First-principles data

Within r²SCAN, β-NaFeO2-type ZnGeN₂ is found to have a mean atomic volume of 11.4 Å3/atom. As measured, it has a volume of 11.40 Å³/atom (diffraction).
Nb₂AlC MAX phase [P6₃/mmc, hexagonal] was studied in rVV10, where its shear modulus (isotropic average) equals 112 GPa, its Young's modulus of a randomly oriented polycrystal equals 277 GPa, its ν (polycrystalline) equals 0.235, its elastic stiffness constant C11 equals 304 GPa, its elastic stiffness constant C12 equals 95.0 GPa and its elastic stiffness constant C13 equals 119 GPa. Measurements on it find a shear modulus of 117 GPa, a Young's modulus of 286 GPa and a Poisson's ratio of 0.21.
rock-salt EuTe was studied in optB86b-vdW, where its net magnetization equals 3.50 Bohr magnetons per atom.
Within r2SCAN0, cubic BAs (r²SCAN-relaxed geometry) is found to have a calculated lowest direct bandgap of 4.82 eV. When it is measured, the smallest direct gap is 4.12 eV (298 K, ellipsometry).
Within r2SCAN+rVV10, LiCrGe2O6 [P21/c] is found to have a bulk modulus of 115 GPa.
Within LDA, double perovskite Sr₂InNbO₆ [P2₁/c, monoclinic] is found to have an a of 5.646 Å, a b of 5.708 Å, a lattice constant c of 9.801 Å and a unit cell parameter beta of 125.25 deg. As measured, it has a = 5.733, b = 5.748 Å (X-ray powder diffraction, on the paper's own axes).
LuCo₃B₂ [P6/mmm, hexagonal] was studied in LAK, where its vL equals 6.19 km s⁻¹, its shear sound velocity equals 3.78 km s⁻¹ and its ΘD equals 559 K. In experiments on it, the Debye temperature is 476 K (calorimetric, specific heat).
GaSb was studied in BEEF-vdW, where its ΔEf equals -0.18 eV/atom. Measurements on it find a formation enthalpy of -41.8 kJ/mol (298 K).